Simulation summary

Within DFT-HSE06, NiZrO3 [R-3, #148] is found to have a volume per atom of 11.4 Å³/atom. Pd5Ag2Cu2Sn3 [Imm2] (+2.4% uniaxial strain along [001]) was studied in DFT-PBEsol, where its volume per atom equals 16.0 Å³/atom. K2PdO2 [Cmc21, #36] was studied in DFT-PBEsol, where its volume per atom equals 16.3 Å³/atom. WTi3O8 [Immm, #71] (-2.4% biaxial strain in the (001) plane) was studied in MACE-MPA-0 (machine-learned potential), where its volume per atom equals 10.8 Å³/atom. Within DFT-r2SCAN, URhP2 [P4/nmm, #129] is found to have a volume per atom of 16.5 Å³/atom. Within rev-vdW-DF2, BiIn2GaTe6 [Cm] is found to have a volume per atom of 32.7 Å³/atom. Within DFT-r2SCAN, Li2PbSi [F-43m, #216] is found to have a volume per atom of 20.4 Å³/atom. Within DFT-PBEsol, LuPt7 [Fm-3m] is found to have a volume per atom of 15.7 Å³/atom. Mg2Ni2Si3 [C2/m, #12] (-2% uniaxial strain along [100]) was studied in DFT-r2SCAN, where its volume per atom equals 13.7 Å³/atom. Within DFT-r2SCAN, LiNbO3-type ZnGeO3 [R3c, #161] is found to have a volume per atom of 9.5 Å³/atom. Within DFT-PBEsol, M-type LuTaO4 [C2/c] (+1% biaxial strain in the (001) plane) is found to have a volume per atom of 11.9 Å³/atom. Experiment gives unstrained LuTaO4 (P2/c) a volume of 11.92 Å³/atom (diffraction). NdS3 [Cmcm] (at 2 GPa) was studied in rev-vdW-DF2, where its volume per atom equals 19.7 Å³/atom. Within r²SCAN+SOC, Ti2SiN [R-3m, #166] is found to have a volume per atom of 12.5 Å³/atom. Within DFT-HSE06, Cd3S2Te [Cm, #8] (Imm2 order) is found to have a volume per atom of 28.5 Å³/atom. Within DFT-HSE06, Al4SiO8 [C2/m, #12] (-2.4% biaxial strain in the (001) plane) is found to have a volume per atom of 9.2 Å³/atom. Within PBEsol+D3, CO2 [P42/mnm, #136] (at 0.5 GPa) is found to have a volume per atom of 13.2 Å³/atom. Measurements on CO2 (Pa-3) at ambient pressure find a volume of 14.82 Å³/atom (150 K, diffraction). Ta2TiSiC4 [P3m1, #156] (P3m1 order with 30% unlike pairs) was studied in MACE-MPA-0 (machine-learned potential), where its volume per atom equals 13.0 Å³/atom. dimorphite (As4S3) (-1% biaxial strain in the (001) plane) was studied in rev-vdW-DF2, where its volume per atom equals 25.4 Å³/atom. In experiments on unstrained As4S3 (Pnma), the volume is 26.08 Å³/atom (diffraction). In2Ga2SSe5 [P-3m1, #164] was studied in rev-vdW-DF2, where its volume per atom equals 23.6 Å³/atom. Within PET-OMat-S (machine-learned potential), LiZrCoPb [P4222, #93] is found to have a volume per atom of 17.1 Å³/atom. MgCd4S4Te [R3m] (+2.4% uniaxial strain along [0001]) was studied in DFT-PBEsol, where its volume per atom equals 26.2 Å³/atom. Within HISS, Ta5Co4Mo [P4/mmm, #123] is found to have a volume per atom of 14.4 Å³/atom. Hg3Be2Se3Te2 [R3m, #160] (at 4 GPa) was studied in SevenNet-l3i5 (machine-learned potential), where its volume per atom equals 21.9 Å³/atom. Within DFT-r2SCAN, BiNbO4 [C2/c, #15] (-0.75% biaxial strain in the (010) plane) is found to have a volume per atom of 13.1 Å³/atom. When unstrained BiNbO4 (P-1) is measured, the volume is 13.55 Å³/atom (diffraction).